Calculated properties

AlCr4Te8 (F-43m); r2SCAN+rVV10; formation enthalpy -0.4 eV per atom
In2GaBi (P4/mmm); r2SCAN+rVV10; formation enthalpy 0.1 eV per atom
U2Pt2In (P4/mbm, no. 127); r²SCAN; formation enthalpy -0.8 eV per atom
RbBaUI6 (P-31c, no. 163); r2SCAN+U; formation enthalpy -1.6 eV per atom
Ag2MgSnTe4 (I-4, no. 82); r2SCAN+rVV10; formation enthalpy -0.3 eV per atom
TlNpSn2Cl8 (P-1, no. 2); r2SCAN+rVV10; formation enthalpy -1.6 eV per atom
Co2PdPt (Cmmm, no. 65); r²SCAN; formation enthalpy 0.0 eV per atom
KAuBr4 (P2_1/c, no. 14); r2SCAN+rVV10; formation enthalpy -0.8 eV per atom [expt.: formation enthalpy = -486.1 kJ/mol (isoperibol solution calorimetry)]
Cs3Na3MgBr8 (R-3m, no. 166); r2SCAN+rVV10; formation enthalpy -1.8 eV per atom
Ca2MoN3 (P-1, no. 2); r²SCAN; formation enthalpy -1.1 eV per atom
Hf3Ir2Ga3 (P-62m, no. 189); r²SCAN; formation enthalpy -0.7 eV per atom
Zr6Au16Al7 (Fm-3m, no. 225); r²SCAN; formation enthalpy -0.6 eV per atom
Ba2NiMnClF7 (P2_1/m, no. 11); r2SCAN+U; formation enthalpy -3.3 eV per atom
CePtH (Cmcm); r²SCAN; formation enthalpy -0.9 eV per atom
RbHCl2 (R-3m, no. 166); r2SCAN+rVV10; formation enthalpy -1.4 eV per atom
La2Pt3Si (Pmm2, no. 25); r²SCAN; formation enthalpy -1.2 eV per atom
SrMgPdGa (R3m, no. 160); r²SCAN; formation enthalpy -0.5 eV per atom
ScPt2Au (P4/mmm, no. 123); r²SCAN; formation enthalpy -1.0 eV per atom
Rb3Cu2InF9 (C2/m, no. 12); r²SCAN; formation enthalpy -2.5 eV per atom
Mg8Pt2Ge (Immm); r²SCAN; formation enthalpy -0.5 eV per atom
Pb3Zn3V2PoO14 (P321, no. 150); r²SCAN; formation enthalpy -1.7 eV per atom
ZrTi6Mo2 (P-3m1, no. 164); r²SCAN; formation enthalpy 0.0 eV per atom
CoHf3S6 (R-3, no. 148); r²SCAN; formation enthalpy -1.6 eV per atom
MoCr2C (Cmcm, no. 63); r²SCAN; formation enthalpy 0.1 eV per atom